{"formula": "VTiFe₂O₆", "sg": "P1, No. 1", "xc": "r2SCAN+U", "volume per atom [Å³ per atom]": 10.5}
{"formula": "BeCl₂", "sg": "I2₁3, No. 199", "xc": "DFT-r2SCAN", "volume per atom [Å³ per atom]": 79.2, "expt.": "BeCl2 (Ibam): volume = 22.58 Å³/atom (diffraction)"}